| crystal | space group | system | measured | functional | remark | result |
|---|---|---|---|---|---|---|
| Ni6In5Sn | R32, No. 155 | +0.75% shear strain between [0001] and [1-100] | - | hybrid DFT (HSE06) | - | calculated bandgap energy 0.0 eV |
| BaCaTiSnO6 | F-43m, No. 216 | - | - | DFT (r2SCAN) | doubtful | electron effective mass m* 3.25 m₀ |
| Ge3C5 | P1, No. 1 | - | - | MS-PBEl | - | D(E) averaged from about 0.2 eV below to about 0.2 eV above EF 0.041 states/eV per atom |
| Ti2N | R-3m | - | Ti2N (P42/mnm): formation enthalpy = -397.4 kJ/mol, or -1.373 eV/atom (handbook value quoted as experimental) | DFT (LDA) | - | formation enthalpy -1.6 eV per atom |
| Ca2HgNBi | P4/mmm, No. 123 | - | - | DFT (PBEsol) | - | B0 64 GPa |
| MgGa2PbN4 | Pmm2 | on the lattice of MgGa2SnN4 | - | HSE12 | - | calculated bandgap energy 1.6 eV |
| Y3GaO | Pm-3m | - | - | BEEF-vdW | - | D(E) averaged from about 0.2 eV below to about 0.2 eV above EF 0.596 states/eV per atom; G_Hill 47.36 GPa; VRH Young's modulus 119.6 GPa; elastic modulus C11 154.9 GPa; elastic modulus C12 48.66 GPa; elastic modulus C44 43.87 GPa |
| ZrRuC | P-62m, No. 189 | - | - | DFT (PBEsol) | - | elastic modulus C33 423.7 GPa; elastic modulus C44 149.6 GPa; Poisson's ratio (Hill) 0.282; polycrystalline longitudinal elastic wave velocity vl 7.025 km s⁻¹; vt (polycrystal) 3.873 km s⁻¹; elastic-constant Debye temperature TD 555.8 K |
| In4NSb2As | Pm, No. 6 | - | - | hybrid DFT (HSE06) | - | formation enthalpy 0.0 eV per atom |
| Cr5NiPt2N2 | I4/mmm, No. 139 | - | - | r²SCAN+rVV10 | - | D(E) averaged from about 0.4 eV below to about 0.4 eV above EF 0.932 states/eV per atom; spin polarization ratio near the Fermi energy 27.11 %; highest spin moment of any atom 2.587 μB |
| CuGa3As2Se2 | P-4m2 | - | - | PET-OMAD-S (machine-learned potential) | - | cell volume per atom 22 A^3/atom |
| α-Ga2O3 | R-3c | +3% biaxial strain in the (10-10) plane | unstrained Ga2O3 (β, C2/m): thermal conductivity = 21 W/(m K) | DFT (r2SCAN) | - | lowest optical-branch frequency at the BZ center (negative for an imaginary mode) 141.2 cm⁻¹; Tr(κL)/3 at 300 K 8.933 W/mK; lattice contribution to the thermal conductivity normal to the c axis at 300 K 8.377 W/mK; κL,c(300 K) 10.05 W/mK; isotropic average of the lattice thermal conductivity tensor at 300 K in the absence of isotopic disorder 8.975 W/mK |
| LiZn2GaS4 | I-42m, No. 121 | - | - | DFT (PBEsol) | - | elastic-constant Debye temperature TD 346.6 K |
| Sr2ScBiO6 | R-3, No. 148 | - | - | hybrid DFT (HSE06) | - | lowest optical-branch frequency at the BZ center (negative for an imaginary mode) -31.13 cm⁻¹ |
| CsRbTeF6 | P3, No. 143 | - | - | DFT (r2SCAN) | - | unit-cell parameter a 6.657 Å; cell parameter along the c axis 4.404 Å; crystallographic density Dx 4.519 g/cm³; mean nearest-neighbor separation 2.246 Å; minimum first-shell distance around Te 1.974 Å; longest Te–neighbour distance in the first coordination sphere 2.158 Å |
| HfNbN2 | P-6m2, No. 187 | 3 + 3 superlattice | - | DFT (r2SCAN) | - | D(E) averaged from about 0.4 eV below to about 0.4 eV above EF 0.289 states/eV per atom |
| ZnBi2Te | R3m, No. 160 | - | - | r²SCAN+rVV10 | doubtful: it includes the strain energy of another functional's geometry | formation enthalpy -0.2 eV per atom |
| MgCd4Se2Te3 | R3m, No. 160 | at 2 GPa | - | hybrid DFT (HSE06) | without LO-TO splitting | highest phonon wavenumber at q = 0 (without LO–TO splitting) 290 cm⁻¹ |
| BaSrIrNiO6 | F-43m | - | - | PET-OMat-S (machine-learned potential) | - | cell volume per atom 13 A^3/atom |
| BeZn2S3 | Imm2 | - | - | PET-MAD-S 1.6 (machine-learned potential) | - | G_Hill 44.00 GPa; VRH Young's modulus 111.7 GPa; Poisson's ratio (Hill) 0.269; polycrystalline longitudinal elastic wave velocity vl 6.151 km s⁻¹; vt (polycrystal) 3.456 km s⁻¹; elastic-constant Debye temperature TD 439.1 K |
| Cu2Ta3 | P-3m1, No. 164 | - | - | EAM (force field) | - | elastic modulus C11 125.0 GPa; elastic modulus C12 164.9 GPa; elastic modulus C13 88.36 GPa; elastic modulus C33 191.2 GPa; elastic modulus C44 3.77 GPa |
| NbRh2 | P63/mmc | - | - | DFT (r2SCAN) | - | D(E) averaged from about 0.2 eV below to about 0.2 eV above EF 0.962 states/eV per atom; polarization-averaged intraband plasma energy 3.939 eV; in-plane Drude plasma frequency 3.414 eV; c-axis Drude plasma frequency 4.821 eV; ⟨ρλ⟩ (orientational average) 10.57 10⁻¹⁶ Ω m²; ρ0λ within the basal plane 15.46 10⁻¹⁶ Ω m² |
| Mg3Cd2ZnSe6 | P3m1, No. 156 | - | - | r²SCAN+D3(BJ)-ATM | - | directionally averaged hole effective mass (harmonic mean) 0.483 m₀ |
| CuSi2P3 | Imm2, No. 44 | -1% biaxial strain in the (100) plane | - | hybrid DFT (HSE06) | - | calculated bandgap energy 0.2 eV |
| ScBiS3 | R3c, No. 161 | -1.6% uniaxial strain along [1-100] | - | hybrid DFT (HSE06) | - | cell volume per atom 24 A^3/atom |
| YCuSi | P-62m, No. 189 | - | - | DFT (r2SCAN) | - | D(E) averaged from about 0.2 eV below to about 0.2 eV above EF 0.138 states/eV per atom |
| Cs4Na2AsP | P-6m2, No. 187 | - | - | PET-OMat-S+D3(BJ) (machine-learned potential) | without LO-TO splitting | highest phonon wavenumber at q = 0 (without LO–TO splitting) 168 cm⁻¹ |
| NbTi3C2Si2 | Pmm2 | - | - | SOGGA | - | D(E) averaged from about 0.2 eV below to about 0.2 eV above EF 0.653 states/eV per atom |
| Rb2KTcO4 | I-4, No. 82 | at 10 GPa | - | DFT (PBEsol) | - | calculated bandgap energy 1.0 eV |
| CoNiAs | P4/nmm, No. 129 | - | - | DFT (PBEsol) | - | max. Γ phonon freq. (computed cell) 356.1 cm⁻¹ |
| Ba3Mg2As4 | C2/m, No. 12 | - | - | GAM | - | formation enthalpy -0.6 eV per atom |
| NiAs-type magnesium selenide | - | +1% biaxial strain in the (0001) plane | - | PBEsol on HSE06 bands + SOC | - | directionally averaged electron mobility at 300 K 326.7 cm² V⁻¹ s⁻¹; average in-plane electron mobility at 300 K (strain plane) 338.9 cm² V⁻¹ s⁻¹; electron mobility perpendicular to the strained plane at 300 K 302.2 cm² V⁻¹ s⁻¹ |